{"formula": "rhombohedral BaSnO3", "sg": "R-3", "xc": "DFT (LDA)", "volume [Å³/atom]": 15.6, "lab value": "BaSnO3 (Pm-3m): volume = 13.87 Å³/atom (diffraction)"}